DFT results

HSE06@PBE predicts that the (001) rutile GeO2 surface (P4_2/mnm) (4.3-Å-thick slab) has a calculated band gap of 2.24 eV. As measured, bulk GeO2 (rutile, P42/mnm) has a band gap of 4.6 eV (single crystal, spectroscopic ellipsometry).
DFT (PBEsol) predicts that the (11-20) rhombohedral perovskite LaAlO3 surface (10.7-Å-thick slab) has a calculated band gap of 3.73 eV. When bulk LaAlO3 (perovskite, R-3c) is measured, the band gap is 5.6 eV.